Formula  Space group  System  Method  Remark  Result  measured
3R-tungsten(IV) sulfide  -  -  r2SCAN+D3(BJ)-ATM  -  volume 18.2 Å³/atom  volume = 17.74 Å³/atom (diffraction)
Mo2W2S2Te5Se  #6  -  PET-OMAD-S+D3(BJ) (machine-learned potential)  -  volume 20.9 Å³/atom  -
ZrHf2C3  #71  (001) facet, 9.8 Å film  GGA-PBEsol  -  mean distance to the nearest neighbour 2.224 Å; distance between the film's outermost nuclei 8.064 Å; shortest distance between two atoms 2.166 Å  -
NbTiCN  #160  (11-20) facet, 9.2 Å film  GGA-PBEsol  -  work function 3.62 eV  -
Ge2Si3C3Sn2  #8  neutral lithium in an interstitial position, 30-atom cell, from the pure elements  GGA-PBEsol  -  defect formation energy 0.45 eV  -
fluorite-type cobalt disilicide  -  (110) facet, 7.5 Å film  GGA-PBEsol  -  density of states within about 0.2 eV of the Fermi level 0.645 states/eV per atom  -
Ag2GeS3  #36  (010) facet, 10.6 Å film  GGA-PBEsol  -  ionization energy 5.58 eV  -
CuPt-ordered Ga2PAs  -  neutral gallium self-interstitial, 28-atom cell, from the pure elements  PET-OMat-S+D3(BJ) (machine-learned potential)  -  defect formation energy 2.80 eV  -
SnCa  #63  (010) facet, 16.9 Å film  GGA-PBEsol  -  work function 2.57 eV  -
PtHfS4  #10  -  PBE+D3(BJ)  doubtful: the cell's symmetry or starting geometry may have kept it from a lower structure  mean electron mass 0.45 m_e  -
AlInPAs  #160  (11-20) facet, 4.1 Å film  GGA-PBE  -  ionization energy 5.68 eV  -
Ga2CS  #160  (11-20) facet, 5.3 Å film  GGA-PBEsol  -  mean distance to the nearest neighbour 2.057 Å; distance between the film's outermost nuclei 3.876 Å; shortest distance between two atoms 1.926 Å  -
SiGe  #156  neutral germanium self-interstitial, under +1.5% of biaxial strain in the (0001) plane ({111} on the underlying cubic axes), 24-atom cell, Ge-rich  GGA-PBE  doubtful: it includes the strain energy of another functional's geometry  defect formation energy 3.38 eV  -
Te5Se3  #139  -  PET-OMAD-S (machine-learned potential)  -  elastic Debye temperature 165.7 K  -
Ga2InAl7As4Sb6  #6  -  PET-MAD-S 1.6 (machine-learned potential)  -  longitudinal speed of sound in a polycrystal 4.643 km/s; transverse speed of sound in a polycrystal 2.618 km/s; elastic Debye temperature 288.2 K  -
NaBiS2 (sodium bismuth disulfide)  #166  -  DFT-LDA  -  calculated smallest direct gap 1.382 eV  NaBiS2 (alloy, Fm-3m): band gap = 1.4 eV (nanostructure, optical absorption)
SiO2 (silicon(IV) oxide)  #33  (010) facet, 14.3 Å film  GGA-PBE  -  ionization energy 8.06 eV  SiO2 (amorphous): ionisation energy = 9.4 eV
SnCuO2  #99  2D sheet, 2 layers  DFT-LDA  doubtful  cleavage energy 0.48 J/m2  -
Ti8CN3  #65  (100) facet, 10.4 Å film  DFT-LDA  doubtful: it includes the strain energy of another functional's geometry  surface energy 2.94 J/m2  -
CdBaPF  #129  (100) facet, 10.9 Å film  GGA-PBE  -  surface energy 0.60 J/m2  -
MoTiGe2Si2  #5  (100) facet, 6.3 Å film  GGA-PBE  -  surface energy 1.57 J/m2  -
Sn3GeSi2N8  Pm  -  MACE-MPA-0 (machine-learned potential)  -  volume 13.8 Å³/atom  -
Al  Fm-3m  -  GGA-PBE  doubtful  density of states within about 0.4 eV of the Fermi level 0.420 states/eV per atom  -
ilmenite lithium metaniobate  -  (10-11) facet, 13.0 Å film  GGA-PBE  -  mean distance to the nearest neighbour 1.904 Å; distance between the film's outermost nuclei 12.33 Å; shortest distance between two atoms 1.769 Å  -